Computed values

MgZn2Cd4O7 (Imm2) | AM05 | theoretical band gap 0.19 eV
NaCdPO4 (I-4) | r2SCAN meta-GGA (remark: without LO-TO splitting) | top zone-centre optical mode 1017 cm⁻¹
IrZrLiSi (F-43m, no. 216) | DFT (PBEsol) | V/N 14.5 A^3/atom
GaPd2La (R-3m, no. 166) | DFT (PBEsol) | bulk modulus B0 95 GPa
SrH2GeO2BrCl (Cm, no. 8) | GW (G0W0@PBEsol) | theoretical band gap 4.30 eV
AlCoIrTi (F-43m, no. 216), at 8 gigapascals | HSE06 hybrid DFT | total magnetic moment per atom 0.25 μB/atom
HfGeSe4 (I41/a, no. 88), uniaxial strain ∥ [100]: +2.4% | r2SCAN meta-GGA | V/N 23.1 A^3/atom
BaNa2S2 (I4/mmm, no. 139) | DFT (PBEsol) | V/N 24.0 A^3/atom
NaAlSnTeSe3 (P1) | DFT (PBEsol) | V/N 30.5 A^3/atom
Sn3Cd3S2Se4 (P-3m1, no. 164) | DFT (PBEsol) | V/N 23.3 A^3/atom
CaTiF6 (Fm-3m) | vdW-DF-cx (remark: without LO-TO splitting) | top zone-centre optical mode 649 cm⁻¹
scheelite-type VScO4 | HSEsol | theoretical Eg^dir 4.107 eV [experiment: VScO4 (I41/amd): optical gap 3.49 eV (77 K, lowest band of the luminescence excitation spectrum)]
Al9CuMo2 (P312, no. 149) | HSE06 hybrid DFT | density of electronic states g(E) within roughly 0.4 eV on either side of the Fermi level 0.396 states/eV per atom
Al2Cs2As2S (C2/m, no. 12) | TM | average electron effective mass 0.38 m_0
SnCa3Se4 (P4/mmm, no. 123), under biaxial strain of -0.8% in the (001) plane | AM05 | theoretical band gap 0.41 eV
Sn8AuAgIr2 (I4/mmm, no. 139), sheared by +2.25% between the [001] and [100] axes | MACE-MPA-0 (machine-learned potential) | minimum optical phonon frequency ω_min at the Γ point (imaginary modes negative) 54.15 cm⁻¹
r-BN (R3m), -0.75% biaxial strain in the (0001) plane | DFT-LDA | theoretical band gap 3.99 eV [experiment: unstrained BN (3-layer polytype, R3m): optical gap 5.95 eV (8 K, micro-photoluminescence)]
Sn3Ca2O8 (C2/m, no. 12), uniaxial strain ∥ [010]: +2% | DFT (PBEsol) | minimum optical phonon frequency ω_min at the Γ point (imaginary modes negative) 115.9 cm⁻¹ | one-third of the trace of the high-frequency dielectric tensor 3.782 | polarization-averaged long-wavelength refractive index 1.945
AuNb (Cmme, no. 67) | MACE-MPA-0 (machine-learned potential) | bulk modulus B0 156 GPa
hcp Al | r2SCAN meta-GGA | V/N 16.0 A^3/atom [experiment: Al (Fm-3m): volume 16.41 Å³/atom (diffraction)]
PtMoHfS6 (P3m1, no. 156) | BEEF-vdW | E_f -0.83 eV/atom
InAu2Hf (P4/mmm, no. 123) | DFT-LDA | density of electronic states g(E) within roughly 0.2 eV on either side of the Fermi level 0.662 states/eV per atom | mean Fermi velocity ⟨vF⟩ 5.042 10⁵ m/s
ScAl2N3 (I-4m2), -1.5% uniaxial strain along [100] | HSE06 hybrid DFT | theoretical Eg^dir 3.562 eV
Ba4Sb2O (I4mm) | DFT (PBEsol) | theoretical band gap 0.54 eV
Sn2Be2PAs3 (C2, no. 5), under biaxial strain of -1.5% in the (001) plane | r2SCAN meta-GGA (remark: without LO-TO splitting) | top zone-centre optical mode 570 cm⁻¹
Rb2AgAsF6 (Fm-3m) | DFT (PBEsol) | E_f -2.14 eV/atom
AlYCO (P63mc, no. 186) | PET-MAD-S 1.6 (machine-learned potential) | c44 110.3 GPa | VRH Poisson's ratio 0.230 | longitudinal sound speed in the polycrystalline material 8.113 km s⁻¹ | vt (polycrystal) 4.803 km s⁻¹ | Debye temperature from elastic constants 666.0 K
MoW2Nb (Fm-3m, no. 225) | PET-MAD-S 1.6 (machine-learned potential) | longitudinal sound speed in the polycrystalline material 4.562 km s⁻¹ | vt (polycrystal) 2.364 km s⁻¹ | Debye temperature from elastic constants 310.3 K
RuAl5 (P4/mmm) | DFT (PBEsol) (remark: without LO-TO splitting) | top zone-centre optical mode 384 cm⁻¹
TiHfGe4 (Amm2, no. 38), under biaxial strain of -2.4% in the (001) plane | r2SCAN meta-GGA | V/N 16.5 A^3/atom
Al2InAs3 (P3m1, no. 156) | r2SCAN meta-GGA | theoretical Eg^dir 1.377 eV
FeLiF4 (I-4, no. 82) | DFT (PBEsol) | minimum optical phonon frequency ω_min at the Γ point (imaginary modes negative) 15.96 cm⁻¹